YScBi2O6 (space group R3, rhombohedral)
functional: MACE-MPA-0 (machine-learned potential)
lowest optical phonon at the zone centre (negative if imaginary): 92.22 cm⁻¹

BiCl3, sheet, +1.6% uniaxial strain in its plane, at right angles to a shortest lattice vector
functional: revPBE
mean electron effective mass: 0.84 m_e

Li2GaAlO4 (space group C2/m), +1.5% biaxial strain in the (010) plane
functional: PET-OMAD-S+D3(BJ) (machine-learned potential)
volume: 8 Å³/atom

Si3Ge7 (space group Cm, monoclinic)
functional: GFN1-xTB (tight binding)
shear modulus (Hill average): 37.02 GPa
Young's modulus (Hill average): 95.27 GPa
Poisson's ratio (Hill average): 0.287
Vickers hardness (empirical estimate): 5.590 GPa
longitudinal speed of sound in a polycrystal: 5.444 km/s
transverse speed of sound in a polycrystal: 2.977 km/s

Sc2PbS4 (space group Pnma, orthorhombic), +2.4% biaxial strain in the (001) plane, other dimensions held
functional: PET-MAD-S 1.6 (machine-learned potential)
energy relative to the unstrained cell: 10.52 meV/atom
mean in-plane stress, positive in tension: 3.022 GPa

CoNi3Si4 (space group Pm)
functional: r2SCAN
density of states within about 0.2 eV of the Fermi level: 0.259 states/eV per atom

BN (space group F-43m, cubic), +1% biaxial strain in the (001) plane
functional: HSE06@PBE
calculated smallest direct gap: 10.32 eV
expt.: BN (hexagonal (layered), P63/mmc): smallest direct gap = 6.42 eV (film, 300 K, photocurrent excitation spectroscopy)

HfZrO4 (space group P-4m2)
functional: vdW-DF
remark: doubtful: it includes the strain energy of another functional's geometry
formation energy: -3.7 eV/atom

W2Nb2Se7Te (space group Pm, monoclinic)
functional: r2SCAN+D3(BJ)
formation energy: -0.7 eV/atom

BeGeS3 (space group R3m, rhombohedral)
functional: PBE+D3(BJ)
lattice constant a: 3.422 Å
lattice constant c: 27.47 Å
density: 3.179 g/cm³
mean distance to the nearest neighbour: 2.241 Å
shortest distance from S to its first shell of neighbours: 1.976 Å
longest distance from S to its first shell of neighbours: 2.418 Å

InGaSb2 (space group Cm, monoclinic), R3m order
functional: MACE-MPA-0 (machine-learned potential)
volume: 33 Å³/atom

Ru2CoNi (space group P-6m2)
functional: PBEsol
remark: doubtful
density of states within about 0.2 eV of the Fermi level: 1.103 states/eV per atom
spin polarisation near the Fermi level: 7.31 %